Simulation summary

With DFT (PBEsol), we obtain for KHBr2 (space group R-3m) (-1.2% uniaxial strain along [1-100]) a frequency of the lowest Γ-point optical mode (negative values denote imaginary frequencies) of 53.64 cm^-1. With MS1, we obtain for orthorhombic Na4Li2PSb (space group #38) a theoretical bandgap energy of 1.19 eV. Calculations on cubic Cu6Ga2N (space group #225) with DFT (PBEsol) yield a cell volume per atom of 11.9 A^3/atom. Calculations on scheelite-type yttrium orthovanadate (under biaxial strain of -3% in the (100) plane) with DFT (PBEsol) yield a frequency of the lowest Γ-point optical mode (negative values denote imaginary frequencies) of 146.5 cm^-1, an average ε∞ of 5.215 and a n_avg (long-wavelength limit, mean over directions) of 2.284. In experiments on unstrained YVO4 (zircon type, I41/amd), the refractive index is 1.98 (at 589 nm, synthetic). With MACE-MPA-0 (machine-learned potential), we obtain for LiSbAs2 (space group I-42d) an incompressibility of 37 GPa. Calculations on wurtzite MgTe (space group P63mc) (at 3 GPa) with r2SCAN meta-GGA yield a (V − V0)/V0 of -6.647 %. With HSE06 hybrid DFT, we obtain for hexagonal YPd2Al (space group #194) (under an applied pressure of 3 GPa) a frequency of the lowest Γ-point optical mode (negative values denote imaginary frequencies) of 77.02 cm^-1. Calculations on w-boron nitride (space group #186) (+2.4% [11-20] uniaxial strain, lateral dimensions fixed) with r2SCAN meta-GGA yield a theoretical Eg^dir of 8.601 eV. When BN (hexagonal (h-BN), P63/mmc) is measured, the smallest direct gap is 6.45 eV (film, doped, 300 K, photocurrent excitation spectroscopy). Calculations on monoclinic Ba2CdB2O6 (space group #12) (uniaxially strained by +2% along [010]) with PET-OMat-S (machine-learned potential) yield a cell volume per atom of 14.4 A^3/atom. Calculations on orthorhombic MgCdCu4O6 (space group #25) with DFT (PBEsol) (remark: doubtful: a missing or small moment may come from starting with too little spin, or none) yield a density of states within about 0.4 eV of the Fermi energy of 0.324 states/eV per atom. With AM05, we obtain for W4CuAl5 (space group P4/mmm) a theoretical bandgap energy of 0.00 eV. With HSE06 hybrid DFT, we obtain for rhombohedral Al5N2P3 (space group #160) (uniaxially strained by -1.6% along [11-20]) a cell volume per atom of 15.9 A^3/atom. Calculations on tetragonal HfNb2O4 (space group #141) with PET-OMat-S (machine-learned potential) (remark: doubtful: this method may have relaxed the cell to another structure than the given one) yield an incompressibility of 186 GPa. Calculations on trigonal TaNb2V2N5 (space group #156) with BEEF-vdW yield a heat of formation of -1.04 eV per atom. Calculations on rhombohedral SrAlInSnO6 (space group #146) with r2SCAN+D3(BJ)-ATM yield a frequency of the lowest Γ-point optical mode (negative values denote imaginary frequencies) of 133.8 cm^-1, an average ε∞ of 3.861, a n_avg (long-wavelength limit, mean over directions) of 1.965 and an optical anisotropy Δn (ne − no) of -0.015. Calculations on CuInAlGa3O8 (space group R3m) with DFT (PBEsol) yield a density of states within about 0.4 eV of the Fermi energy of 0.436 states/eV per atom, a GH of 59.34 GPa, a Hill Young's modulus EH of 160.0 GPa, a maximum phonon frequency at Γ (simulation cell) of 712.6 cm^-1, a CuInAl4O8–CuInGa4O8 mixing energy (F-43m endmembers as reference) of 3.120 meV per atom and a ν (Hill average) of 0.348. Calculations on rhombohedral NiPtBr6 (space group #148) with DFT (PBEsol) (remark: not the ground state) yield a c44 of 27.74 GPa, a maximum spin magnetic moment on a single atom of 1.172 Bohr magnetons, a ν (Hill average) of 0.268, a longitudinal sound velocity vl (polycrystalline) of 3.179 km/s, a transverse elastic wave velocity in the polycrystal of 1.791 km/s and a Debye temperature (elastic) of 206.7 K. With r2SCAN+SOC, we obtain for TaNb2Mo5 (space group I4/mmm) (-1.5% biaxial strain in the (001) plane) a density of states within about 0.2 eV of the Fermi energy of 0.513 states/eV per atom, a strain energy per atom of 10.76 meV per atom and an average in-plane normal stress (+ tensile, − compressive) of -7.157 GPa. Calculations on HfNi4Pt (space group F-43m) with HSE06 hybrid DFT yield a cell volume per atom of 12.5 A^3/atom. Calculations on tetragonal Pt2MgGa (space group #123) (keeping the Pt2AgGa lattice) with HISS+SOC yield a density of states within about 0.2 eV of the Fermi energy of 0.179 states/eV per atom and an average electron speed at the Fermi level of 10.47 10⁵ m/s. With OFR2, we obtain for Ta3Ir5 (space group Amm2) (at 12 GPa) a cell volume per atom of 14.7 A^3/atom. Calculations on orthorhombic In3AlN3Sb (space group #25) with optB88-vdW (remark: doubtful: it includes the strain energy of another functional's geometry) yield a heat of formation of -0.02 eV per atom. Calculations on tetragonal Zr2Ti2GeSi (space group #99) (under biaxial strain of +2% in the (001) plane) with r2SCAN meta-GGA yield a theoretical bandgap energy of 0.00 eV. Calculations on monoclinic AlGaSb2O8 (space group #3) (under biaxial strain of -0.5% in the (001) plane) with r2SCAN-L yield a theoretical Eg^dir of 2.258 eV. With r2SCAN meta-GGA, we obtain for CdSb2 (space group I4122) an incompressibility of 34 GPa. With r2SCAN meta-GGA, we obtain for TiN (space group P-6m2) a cell volume per atom of 9.8 A^3/atom. As measured, TiN (Fm-3m) has a volume of 9.51 Å³/atom (diffraction). Calculations on SnGeO4 (space group Pmmm) with HSE06 hybrid DFT yield a frequency of the lowest Γ-point optical mode (negative values denote imaginary frequencies) of 90.01 cm^-1. With DFT-LDA, we obtain for cubic Rb2PdH6 (space group #225) a conduction-band effective mass of 0.68 m_0. With DFT (PBEsol), we obtain for monoclinic CaY3Pt4Cd2 (space group #5) a frequency of the lowest Γ-point optical mode (negative values denote imaginary frequencies) of 51.76 cm^-1. With DFT (PBEsol), we obtain for orthorhombic CeCoSi2 (space group #63) a net magnetization of 0.12 μ_B/atom. With optB88-vdW, we obtain for trigonal WTiSe3Te (space group #156) (biaxially strained by -4.5% in the (0001) plane, cell otherwise fixed) a density of states within about 0.4 eV of the Fermi energy of 0.448 states/eV per atom. With vdW-DF-cx, we obtain for cubic RbPbIrH6 (space group #216) a conduction-band effective mass of 0.59 m_0.